Calculated properties

[r2SCANh] Bi₁₂In₁₉IrO₄₈ [P1̄, #2]: volume = 15 Å³/atom
[DFT (r2SCAN)] CaBiOBr₂F [P4/nmm, #129]: energy of formation = -2.3 eV/atom
[hybrid DFT (HSE06)] Ag2SiAs2 [I-42d]: computed band gap = 0.5 eV
[DFT (r2SCAN)] NiBO₃ [R3̄, #148]: shear modulus = 113 GPa, Young's modulus = 284 GPa
[r2SCAN+rVV10] LiMg₃InTe₅ [P1, #1]: net moment = 0.0 μB/atom
[DFT (r2SCAN)] LaHfN₂ [R3̄m, #166]: density = 10.04 g/cm³, energy above competing phases = -13 meV/atom, cohesive energy = 6.77 eV/atom, states at Fermi level = 0.27 per eV per atom
[r2SCAN+rVV10] Sn₂Te₂Se [C2/m, #12]: density = 6.23 g/cm³, energy above competing phases = 29 meV/atom, cohesive energy = 3.21 eV/atom, states at Fermi level = 0.37 per eV per atom
[r2SCAN+rVV10] CsIrGa4Ge2 [P4/mmm]: net moment = 0.0 μB/atom
[DFT (r2SCAN)] KSr₃Ir₈ [R32, #155]: net moment = 0.0 μB/atom
[hybrid DFT (HSE06)] KRu₄Ga₂As₂ [I4/mmm, #139]: computed band gap = 0.0 eV
[r2SCAN+rVV10] BiS2 [C2/m], (311) surface: surface energy = 0.5 J/m2
[RPBE] Cr3Se5 [P2/m], (001) surface, slab: large: adsorption energy of H by RPBE = -0.21 eV, adsorption energy of OH by RPBE = 0.96 eV, adsorption energy of H less that of OH by RPBE = -1.18 eV
[DFT (r2SCAN)] SrLa2Ga2O7 [Ama2], (100) surface: surface energy = 1.2 J/m2
[DFT (r2SCAN)] Nb5Si3 [I4/mcm]: volume = 16 Å³/atom; vs experiment: volume = 15.91 Å³/atom (diffraction)
[a learned potential, on slabs that it relaxed and DFT didn't] LaCu2In [Fm-3m], face: (1 0 0): mean surface energy of the equilibrium shape, from slabs that a learned potential relaxed and DFT didn't = 1.30 J/m², share of the equilibrium shape on its main form of face, from slabs that a learned potential relaxed and DFT didn't = 33 %, flatness of the equilibrium shape, from slabs that a learned potential relaxed and DFT didn't = 1, elongation of the equilibrium shape, from slabs that a learned potential relaxed and DFT didn't = 1, sphericity of the equilibrium shape, from slabs that a learned potential relaxed and DFT didn't = 0.98, share of the equilibrium shape on {100}, from slabs that a learned potential relaxed and DFT didn't = 18 %
[r2SCAN+rVV10] RbBiS₂ [R3̄m, #166]: computed band gap = 1.7 eV; vs experiment: band gap = 1.36 eV (300 K, thermal gap)